Computed values

[TASK] SiN2 (space group Pa-3, #205), (001)-oriented surface, 4.4 Å thick layer: E_vac − E_VBM = 5.71 eV
[LAK] Pb3SeTe2 (space group Immm, #71): theoretical minimum direct band gap = 1.202 eV
[r2SCAN meta-GGA] wurtzite cadmium sulfide (space group P63mc, #186), Hg_Cd, 1 out of 18: a-axis lattice constant = 4.166 Å, c-axis length = 6.771 Å, ⟨d⟩ from the doped site to its 4 NNs = 2.568 Å, volumetric strain based on volume per atom = 0.157 %
[TM] KGaPo2 (space group I4/mcm, #140) (remark: doubtful: it includes the strain energy of another functional's geometry): ΔEf = -0.53 eV/atom
[r2SCAN meta-GGA] Hf10Pd5Pt (space group P4/mmm, #123), pair arrangement: intermediate: electronic density of states near the Fermi level (within about 0.4 eV) = 0.699 states/eV per atom, pair interaction energy E_int (negative values indicate attraction) = 0.001 eV
[rSCAN] Ga5P3As2 (space group Imm2), (100) surface, 7.8 Å film: theoretical Eg = 1.47 eV; vs measured: bulk GaAs0.4P0.6 (alloy, F-43m): band gap = 2.1 eV (300 K)
[DFT (PBEsol)] Bi3Sb2Te2 (space group C2/m): ΔEf = -0.02 eV/atom
[rSCAN] RbClF (space group I4/mmm, #139) (remark: doubtful): harmonic average of the effective mass of holes over crystal directions = 4.008 mₑ